Simulation summary

HfScN2 (space group #123), (1+1) SL by GGA-PBEsol → volume 11 Å³ per atom
ordered Cd0.5Zn0.5S (space group #156) by PET-MAD-S 1.6 (machine-learned potential) → volume 22 Å³ per atom
hcp Y, under 3 GPa pressure by MEAM (force field) → volume 31 Å³ per atom [measured: Y (P63/mmc) at ambient pressure: volume = 33.01 Å³/atom (diffraction)]
KZnSb (space group #187) by SCAN → mean electron mass 0.05 electron masses
ordered Mg0.5Cd0.5Te (space group #156) by HSE06@PBE → theoretical band gap 2.1 eV
rutile-type RuO2, (001) in-plane biaxial strain of +3% by r²SCAN → density of states within about 0.2 eV of the Fermi level 0.616 states/eV per atom, energy relative to the unstrained cell 24.33 meV/atom, mean in-plane stress, positive in tension 11.56 GPa
ordered Sc0.5Al0.5N (space group #115), (001) in-plane biaxial strain of -0.8% by GGA-PBE → energy relative to the unstrained cell 1.023 meV/atom, mean in-plane stress, positive in tension -1.518 GPa
K2PtC2 (space group #164) by GGA-PBE → lowest optical phonon at the zone centre (negative if imaginary) 50.93 cm⁻¹
AlAs by GGA-PBEsol → mean electron mass 0.31 electron masses [measured: electron mass = 0.71 m_e (zinc blende, density-of-states)]
antifluorite Rb2S (space group Fm-3m), -0.8% biaxial strain in the (001) plane by SevenNet-0 (machine-learned potential) → energy relative to the unstrained cell 0.489 meV/atom, mean in-plane stress, positive in tension -0.244 GPa
SrCu2Si2 (space group #139) by GGA-PBEsol → elastic constant C33 168.1 GPa, elastic constant C44 67.59 GPa, Poisson's ratio (Hill average) 0.235, longitudinal speed of sound in a polycrystal 5.743 km/s, transverse speed of sound in a polycrystal 3.380 km/s, elastic Debye temperature 434.7 K
Al3NP2 (space group P3m1), +1.6% biaxial strain in the (11-20) plane by PET-OMat-S (machine-learned potential) → volume 18 Å³ per atom